Simulation summary

| compound | space group | system | method | remark | net moment [μB/atom] | experimental value |
|---|---|---|---|---|---|---|
| As2 Co2 Sr1 | #139 | - | WC | - | 0.22 | - |
| A15 V3Au | - | using the V3Ga cell parameters | revTPSS | - | 0.26 | - |
| Bi1 Ni2 | #227 | - | DFT (LDA) | - | 0.20 | - |
| cubic perovskite SrFeO3 | Pm-3m | +3% uniaxial strain along [001] | r²SCAN+SOC | - | 0.79 | unstrained SrFeO3 (Pm-3m): saturation moment per atom 0.7 μB (in a saturating field, 4 K, pulsed-field magnetization along [111]) |
| Hf2CrN3 | Immm | +1.5% biaxial strain in the (001) plane | BLYP+SOC | - | 0.38 | - |
| Li1 Ni7 | #225 | using the PtNi7 cell parameters | PBEsol+SOC | - | 0.48 | - |
| L11 CuNi | - | - | optB86b-vdW | doubtful | 0.00 | - |
| Co3 Fe2 Pt1 | #99 | - | DFT-PBEsol | doubtful: it relaxed to a cell whose proportions differ from the given one's by over 8% | 1.80 | - |